With GGA-PBEsol, we obtain for NiAu2Zn (Pmmm) a volume of 14.4 Å³/atom. With r²SCAN+rVV10, we obtain for rhombohedral Ge1 Ir1 Ru3 Si3 (R3) a volume of 13.4 Å³/atom. With PET-OMAD-S (machine-learned potential), we obtain for hcp Fe (P6₃/mmc) a volume of 9.8 Å³/atom. In the lab, Fe (Im-3m) shows a volume of 11.64 Å³/atom (10 K, diffraction). Calculations on tetragonal Be1 Cd3 Se4 (I-42m) with N12 yield a volume of 24.8 Å³/atom. With optPBE-vdW, we obtain for WMoSe4 (Cm) (at 2 GPa) a volume of 20.6 Å³/atom. With SOGGA, we obtain for SrCaY2Au4Zn4 (C2/m) (+2.4% biaxial strain in the (001) plane) a volume of 21.9 Å³/atom. With WC, we obtain for cubic Ca2 Si1 (Fm-3m) (+1.5% strain applied along the [001] axis) a volume of 30.1 Å³/atom. Calculations on tetragonal Ca2 Cu3 Y1 (P4/mmm) with MS-B86bl yield a volume of 22.5 Å³/atom. Calculations on chalcopyrite ZnGeP₂ (I-42d) (under biaxial strain of -1.5% in the (001) plane) with AM05 yield a volume of 19.6 Å³/atom. When unstrained ZnGeP2 (I-42d) is measured, the volume is 20.05 Å³/atom (diffraction). With GGA-PBEsol, we obtain for cubic Cr1 Mo1 V2 (Fm-3m) (+0.75% strain applied along the [110] axis) a volume of 13.0 Å³/atom. With GGA-PBEsol, we obtain for tetragonal Cd2 Hg1 La1 Si1 (I4mm) a volume of 22.6 Å³/atom. Calculations on trigonal Co1 Cu2 (P-3m1) with PET-OMat-S (machine-learned potential) yield a volume of 11.5 Å³/atom. With PET-MAD-S 1.6 (machine-learned potential), we obtain for hexagonal As1 Au1 Sr1 (P6₃/mmc) a volume of 24.7 Å³/atom. Calculations on trigonal S3 Sc2 Y1 (P-3m1) with PET-OMat-S (machine-learned potential) yield a volume of 18.9 Å³/atom. Calculations on orthorhombic Al2 N1 P1 (Pmn2₁) (under 12 GPa pressure) with GGA-PBEsol yield a volume of 13.3 Å³/atom. With r²SCAN, we obtain for tetragonal Cd1 In2 Ti2 Zr1 (I4/mmm) a volume of 19.8 Å³/atom. With GGA-PBEsol, we obtain for hexagonal Re1 Ru2 (P6₃/mmc) a volume of 13.7 Å³/atom. Calculations on monoclinic Al1 In2 N6 Sc3 (P2/m) with GGA-PBEsol yield a volume of 11.2 Å³/atom. With CHGNet 0.3.0 (machine-learned potential), we obtain for orthorhombic Mo1 O8 V2 (Cmm2) a volume of 13.7 Å³/atom. Experimentally, it has a volume of 13.18 Å³/atom (diffraction). With PET-MAD-S 1.6+D3(BJ) (machine-learned potential), we obtain for rhombohedral In1 Te1 (R3m) (under biaxial strain of -4.5% in the (0001) plane) a volume of 33.1 Å³/atom. Experimentally, unstrained In1 Te1 (Fm-3m) has a volume of 29.22 Å³/atom (diffraction). Calculations on rhombohedral Ag1 F6 Sb1 (R-3) (under 12 GPa pressure) with HISS yield a volume of 12.3 Å³/atom. In the lab, Ag1 F6 Sb1 (Ia-3) at ambient pressure shows a volume of 14.93 Å³/atom (diffraction). With optB88-vdW, we obtain for CrB-type NbB (under biaxial strain of +1.6% in the (001) plane) a volume of 11.8 Å³/atom. Experimentally, unstrained NbB (Cmcm) has a volume of 11.39 Å³/atom (diffraction). With BLYP, we obtain for BaZn2Al3 (P6/mmm) a volume of 22.7 Å³/atom. Calculations on tetragonal As1 Cu3 Te4 (I-42m) (+1% strain applied along the [100] axis) with GGA-PBEsol yield a volume of 25.9 Å³/atom. Calculations on monoclinic Li2 Na2 O4 Zr1 (C2/m) with GGA-PBEsol yield a volume of 12.0 Å³/atom. Calculations on orthorhombic ordered Sn₀.₄Si₀.₁Ge₀.₅ (Imm2) with GGA-PBEsol yield a volume of 27.0 Å³/atom. With r²SCAN+D4, we obtain for Ba2CuAu (P63/mmc) (+1.5% uniaxial strain along [1-100]) a volume of 38.0 Å³/atom. With GGA-PBEsol, we obtain for cubic Na2 Rh1 (Fm-3m) (under 2 GPa pressure) a volume of 22.8 Å³/atom. Calculations on alpha-Si₃N₄ (P31c) with DFT-LDA yield a volume of 10.3 Å³/atom. In experiments on it, the volume is 10.49 Å³/atom (diffraction). Calculations on rhombohedral Hf1 Mo1 S4 (R3m) with r²SCAN+D3(BJ) yield a volume of 19.8 Å³/atom. With PET-OMat-S (machine-learned potential), we obtain for trigonal Al2 Ga2 N3 P1 (P3m1) (under biaxial strain of -0.8% in the (0001) plane) a volume of 12.9 Å³/atom. With r²SCAN+D4, we obtain for monoclinic Cu2 P1 S8 Sb1 (C2) a volume of 25.0 Å³/atom.